Simulation summary

At the r2SCAN level, niobium phosphide (space group P6$_{3}$/mmc, #194) shows a volume of 16 Å³/atom.
According to PBE+U, SnVOF$_{5}$ (space group C2/m, #12) has a formation energy of -2.8 eV/atom.
At the PBEsol level, half-Heusler ScPtSb (space group F-43m) shows a Poisson's ratio (Hill average) of 0.297, a longitudinal speed of sound in a polycrystal of 4.609 km/s, a transverse speed of sound in a polycrystal of 2.476 km/s and an elastic Debye temperature of 298.7 K.
According to PBE, aluminum phosphate (space group P3$_{1}$21, #152) (constrained to the AlAsO$_{4}$ lattice) has a mean distance to the nearest neighbour of 1.575 Å and a mean distance from the P site to its 4 nearest neighbours of 1.539 Å.
At the RPBE level, copper (space group Fm$\bar{3}$m, #225) shows an elastic constant C44 of 70.58 GPa, a Poisson's ratio (Hill average) of 0.335, a longitudinal speed of sound in a polycrystal of 4.656 km/s, a transverse speed of sound in a polycrystal of 2.321 km/s and an elastic Debye temperature of 334.2 K. In experiments on it, the C44 is 75.3 GPa (fcc), the Poisson's ratio is 0.34 (fcc, 298 K), the longitudinal speed of sound is 4.76 km/s (293 K, ultrasonic), the transverse speed of sound is 2325 m/s (293 K) and the Debye temperature is 315 K (3-layer polytype, calorimetric, Debye curve fitted where Cm = half of 3R).
According to GW (G₀W₀@PBE), ScAl3O6 (space group R3) (-1.5% biaxial strain in the (0001) plane) has a calculated band gap of 8.3 eV.
At the PBE level, BiSnSrKO6 (space group F-43m) shows a density of 6.240 g/cm³, a mean distance to the nearest neighbour of 2.252 Å, a lattice constant a of 8.368 Å and a mean distance from the Sn site to its 6 nearest neighbours of 2.070 Å.
At the PBE level, ZrSnO$_{4}$ (space group Pc, #7) shows a mean electron effective mass of 0.53 m_e.
At the PBE level, Ge$_{3}$Sn$_{3}$N$_{8}$ (space group P$\bar{6}$, #174) (remark: doubtful) shows a hole mass (harmonic mean over directions) of 2.321 m_e.
According to B3LYP, PZT 50/50 (space group P4mm, #99) has a calculated band gap of 4.1 eV.
According to r2SCAN, NaLiNbSe2 (space group P3m1) (remark: doubtful: it includes the strain energy of another functional's geometry) has a formation energy of -0.8 eV/atom.
At the MACE-MPA-0 (machine-learned potential) level, L10 PtFe (space group P4/mmm) shows a volume of 14 Å³/atom. Experiment gives it a volume of 13.80 Å³/atom (diffraction).
According to PBE, LiNbNCl (space group P-6m2) (remark: doubtful: it includes the strain energy of another functional's geometry) has a formation energy of -0.9 eV/atom.
According to r2SCAN, germanium monoxide (space group P4/nmm, #129) has a calculated band gap of 1.1 eV.
According to PBE, NbNi$_{12}$In$_{3}$ (space group P4/mmm, #123) has a lattice constant a of 3.714 Å and a lattice constant c of 14.87 Å.
At the PW91 level, cubic scandium nitride (+3.6% (001) biaxial strain) shows a volume of 12 Å³/atom. Experimentally, unstrained ScN (Fm-3m) has a volume of 11.39 Å³/atom (diffraction).
At the LDA level, orthorhombic iron disulfide (-1.6% uniaxial strain parallel to [001]) shows a longest distance from Fe to its first shell of neighbours of 2.188 Å and a mean transverse strain of 0.397 %.
According to PBE, In$_{2}$NSb (space group Cm, #8) (-3.6% uniaxial deformation along [100], cell otherwise fixed) has a density of states within about 0.2 eV of the Fermi level of 0.154 states/eV per atom, an energy relative to the unstrained cell of 10.96 meV/atom and a uniaxial stress, positive in tension of -3.986 GPa.
At the r2SCAN level, H$_{4}$NF (space group P6$_{3}$mc, #186) shows a calculated band gap of 6.6 eV.
According to r2SCAN, Ba$_{2}$Zr$_{2}$Ti$_{3}$O$_{12}$ (space group R$\bar{3}$, #148) (remark: doubtful: it includes the strain energy of another functional's geometry) has a formation energy of -3.4 eV/atom.
At the optB88-vdW level, Mg$_{2}$CdO$_{3}$ (space group Immm, #71) (+3% (001) biaxial strain, out-of-plane dimension fixed) shows a mean electron effective mass of 0.23 m_e.
According to PBE, BaCaNb$_{2}$O$_{6}$ (space group P4/mmm, #123) has a density of 5.637 g/cm³, a mean distance to the nearest neighbour of 2.188 Å, a lattice constant a of 4.075 Å, a lattice constant c of 8.145 Å and a mean distance from the Nb site to its 6 nearest neighbours of 2.037 Å.
At the PET-MAD-S 1.6 (machine-learned potential) level, TiTaNb$_{2}$N$_{4}$ (space group P3m1, #156) (remark: without LO-TO splitting) shows a highest zone-center phonon frequency of 688 cm-1.
According to r2SCAN, SnV4Ge5 (space group I-4) (on the lattice of SnSi4Ge5) has a mean distance to the nearest neighbour of 2.581 Å and a mean distance from the V site to its 4 nearest neighbours of 2.517 Å.